Simulation summary

In the lab, unstrained NbAs2 (C2/m) shows a volume of 18.01 Å³/atom (295 K, diffraction). When NbAs2 in C2/m ((001) plane strained biaxially by +1.5%) is calculated with PET-OMat-S+D3(BJ) (machine-learned potential), the V/N is 18.1 Å^3/atom.
We ran SCAN+rVV10 on CdNaKS2 in I-4m2 and found that its V/N is 24.9 Å^3/atom.
We ran r2SCAN on ordered RuGe0.25Si0.75 in R3 (at a pressure of 4 GPa) and found that its V/N is 13.1 Å^3/atom.
As measured, FeTe (P63/mmc) has a volume of 17.67 Å³/atom (diffraction). When FeTe in P63/mmc is calculated with r²SCAN+rVV10, the V/N is 19.5 Å^3/atom.
Experimentally, AlAgO2 (P63/mmc) at ambient pressure has a volume of 11.09 Å³/atom (diffraction). When delafossite AlAgO2 in R-3m (at a pressure of 3 GPa) is calculated with PBEsol, the V/N is 10.8 Å^3/atom.
In experiments on unstrained ZnS (4-layer polytype, P63mc), the volume is 19.81 Å³/atom (diffraction). When 4H-ZnS (-2.4% uniaxial deformation along [11-20]) is calculated with r2SCAN, the V/N is 19.4 Å^3/atom.
We ran rVV10 on PtSnHf2Se8 in P2/m (-1.2% uniaxial deformation along [100]) and found that its V/N is 25.3 Å^3/atom.
We ran PBEsol on SnMoW in I4/mmm ((001) plane strained biaxially by +1%) and found that its V/N is 18.6 Å^3/atom.
We ran LDA on RuGe2 in C2/m (-0.5% uniaxial deformation along [100]) and found that its V/N is 15.2 Å^3/atom.
We ran PET-MAD-S 1.6 (machine-learned potential) on MgCN2 in P63/mmc and found that its V/N is 10.9 Å^3/atom.
We ran SG4 on SnTlAlHgBr4 in Cm and found that its V/N is 30.2 Å^3/atom.
We ran rVV10 on ordered Zr1.5Ti1.5Te2 in Amm2 (+2% uniaxial deformation along [100]) and found that its V/N is 24.9 Å^3/atom.
We ran PBEsol on Cu3RuY4 in P4/mmm and found that its V/N is 19.8 Å^3/atom.
We ran PET-OMAD-S (machine-learned potential) on Zn2Cu2La in I4/mmm ((110) plane strained biaxially by +3%) and found that its V/N is 17.8 Å^3/atom.
We ran PBEsol on ZrTa2SiC2 in P63mc and found that its V/N is 13.3 Å^3/atom.
When ZrTiSe3S3 in Pm is calculated with PET-OMAD-S+D3(BJ) (machine-learned potential), the V/N is 19.0 Å^3/atom.
When In2Zn2NiPdZr2 in P-4m2 is calculated with HSE06, the V/N is 17.2 Å^3/atom.
When A15 V3As is calculated with PBEsol, the V/N is 12.7 Å^3/atom.
We ran revTPSS on ordered Sn0.5Ge0.5 in P3m1 ((11-20) plane strained biaxially by -0.75%) and found that its V/N is 28.6 Å^3/atom.
We ran PBEsol on In3P2Sb in I-4m2 (at 3 GPa) and found that its V/N is 26.9 Å^3/atom.
When CuAlHf2O6 in R3 (at 8 GPa) is calculated with PET-OMat-S (machine-learned potential), the V/N is 10.7 Å^3/atom.
In the lab, unstrained ZnCu2GeSe4 (I-42m) shows a volume of 21.73 Å³/atom (diffraction). We ran PBEsol on stannite ZnCu2GeSe4 in I-42m ((001) plane strained biaxially by -1%) and found that its V/N is 21.2 Å^3/atom.
We ran r²SCAN+D3(BJ) on AgC2Se2O6F6 in P-1 and found that its V/N is 14.9 Å^3/atom.
We ran PBEsol on GaAlIn2S4 in I-42m and found that its V/N is 22.2 Å^3/atom.
When Pd2Ti in I4/mmm is calculated with N12, the V/N is 15.1 Å^3/atom.
When Al3Ga2InAs6 in P3m1 is calculated with PET-OMAD-S+D3(BJ) (machine-learned potential), the V/N is 23.0 Å^3/atom.
As measured, CdSe (P63mc) has a volume of 28.05 Å³/atom (diffraction). We ran vdW-DF on wurtzite CdSe in P63mc and found that its V/N is 31.0 Å^3/atom.
When In2Ga2P3Bi in Cmm2 is calculated with PBEsol, the V/N is 25.3 Å^3/atom.
When AgGaSTe in I212121 is calculated with PBEsol, the V/N is 25.0 Å^3/atom.
We ran r2SCAN on Sr6AuN in C2/m and found that its V/N is 39.8 Å^3/atom.
When AlAg8 in I4/mmm ((110) plane strained biaxially by +1.5%) is calculated with SevenNet-l3i5 (machine-learned potential), the V/N is 17.8 Å^3/atom.
We ran GFN1-xTB (tight binding) on Al4P2AsSb in Amm2 and found that its V/N is 22.2 Å^3/atom.